Computed values

formula  space group  theory  atomic volume [Å³ per atom]  experiment
Cd₂GeO₄  I4̄2d  DFT (r2SCAN)  14.5  Cd2GeO4 (Pnma): volume = 13.54 Å³/atom (diffraction)